At the r²SCAN level, Re2FeB2 in #127 shows a cell volume per atom of 9.9 Å³/atom.
According to PET-MAD-S 1.6+D3(BJ) (machine-learned potential), O1-NiO2 (+0.5% biaxial strain parallel to (0001)) has a cell volume per atom of 10.0 Å³/atom.
At the PBE+D3(BJ) level, AlBN2 in #187 (pressure: 1 GPa) shows a cell volume per atom of 11.8 Å³/atom.
According to r²SCAN, ScTaSnAs in #59 has a cell volume per atom of 21.1 Å³/atom.
At the PET-MAD-S 1.6 (machine-learned potential) level, Sn3SiGe4 in #156 (+0.5% biaxial strain parallel to (0001)) shows a cell volume per atom of 27.4 Å³/atom.
According to PBEsol, Sr2ZrTiO6 in #123 has a cell volume per atom of 13.0 Å³/atom.
According to PBEsol, Ba2TiSnO6 in #123 (+1.5% biaxial strain parallel to (001)) has a cell volume per atom of 13.7 Å³/atom.
At the PBE level, AlTaO4 in P-4m2 (at 4 GPa) shows a cell volume per atom of 9.8 Å³/atom. Measurements on AlTaO4 (C2/m) at ambient pressure find a volume of 11.73 Å³/atom (diffraction).
At the MACE-MPA-0 (machine-learned potential) level, MnFePt2 in #119 (under uniaxial strain of -1.5% in the [001] direction) shows a cell volume per atom of 14.3 Å³/atom.
At the PBE+D3(BJ) level, AgAu2N in #123 shows a cell volume per atom of 19.5 Å³/atom.
At the PBE level, Cu6SbAsS8 in #6 (-1.2% biaxial strain parallel to (100)) shows a cell volume per atom of 19.0 Å³/atom.
At the r²SCAN level, SrAl2PbO6 in #123 shows a cell volume per atom of 10.7 Å³/atom.
According to rVV10, SnCdO2 in P4mm has a cell volume per atom of 18.0 Å³/atom.
According to vdW-DF, MgI2 in #166 (-2.4% biaxial strain parallel to (0001)) has a cell volume per atom of 35.6 Å³/atom. In the lab, unstrained MgI2 (P-3m1) shows a volume of 34.18 Å³/atom (150 K, diffraction).
According to r²SCAN, Sr3Zr2O7 in #139 has a cell volume per atom of 15.0 Å³/atom.
According to PBE, HfWS8 in P422 has a cell volume per atom of 19.3 Å³/atom.
According to PBE+D3+SOC, Mg2PBr in P3m1 has a cell volume per atom of 23.2 Å³/atom.
At the rVV10 level, Cd2SSe in #38 shows a cell volume per atom of 24.3 Å³/atom.
At the PET-OMat-S (machine-learned potential) level, Ge3Si3N8 in #6 (under uniaxial strain of +1% in the [100] direction) shows a cell volume per atom of 11.7 Å³/atom.
According to CHGNet 0.3.0 (machine-learned potential), SnGe9Si6 in #156 (-2.4% biaxial strain parallel to (0001)) has a cell volume per atom of 22.7 Å³/atom.
According to SevenNet-0 (machine-learned potential), Ge2ZrTiO6 in #160 (under uniaxial strain of -1.2% in the [0001] direction) has a cell volume per atom of 13.7 Å³/atom.
According to r²SCAN, AlB2P2As in #156 (+3% biaxial strain parallel to (10-10)) has a cell volume per atom of 15.7 Å³/atom.
At the r²SCAN level, ZnCdIn4O8 in #216 shows a cell volume per atom of 13.4 Å³/atom.
At the PW91 level, NaTiO3 in #99 shows a cell volume per atom of 13.6 Å³/atom.